First-principles data

orthorhombic Nb7Mn3Si8 (space group No. 65)
functional: PBE
net spin moment: 0.13 μB/atom

tetragonal MoFeGa2Ge2 (space group No. 115), -1.6% uniaxial strain along [100]
functional: LDA
net spin moment: 0.33 μB/atom

triclinic Rb4NiSi2O7 (space group No. 2)
functional: r2SCAN
net spin moment: 0.14 μB/atom

tetragonal Sr2TiRuO6 (space group No. 123)
functional: HSEsol
net spin moment: 0.20 μB/atom

rock-salt VN (space group Fm-3m), on the lattice of VO
functional: LDA
net spin moment: 0.00 μB/atom

RbKMnF4 (space group P4/mmm)
functional: r2SCAN
net spin moment: 0.00 μB/atom

tetragonal Co3SSe2 (space group No. 129), on the lattice of Fe3SSe2
functional: rev-vdW-DF2
net spin moment: 0.14 μB/atom

tetragonal LiLaCrO4 (space group No. 129)
functional: r2SCAN
net spin moment: 0.00 μB/atom

Co3NiB2 (space group Fmm2), -0.75% uniaxial strain along [010]
functional: PBE
net spin moment: 0.45 μB/atom

trigonal Cd2Mn2Ta2O9 (space group No. 165)
functional: PBE+U
net spin moment: 0.00 μB/atom

cubic Ba2FeI6 (space group No. 225)
functional: LDA
remark: doubtful
net spin moment: 0.43 μB/atom

tetragonal Fe2PtNi (space group No. 139)
functional: PBEsol
net spin moment: 1.59 μB/atom

rhombohedral LiMnOS (space group No. 160), at 8 GPa
functional: r2SCAN
net spin moment: 0.84 μB/atom

L10 NiFe (space group No. 123)
functional: PBEsol
net spin moment: 1.58 μB/atom
measured: Fe0.5Ni0.5 (alloy, Fm-3m): saturation moment per atom = 1.65 μB (magnetisation)

tetragonal Nb9Ni4Ga (space group No. 140)
functional: PBE
net spin moment: 0.00 μB/atom

orthorhombic AgCuCr3O7 (space group No. 69)
functional: r2SCAN
net spin moment: 0.50 μB/atom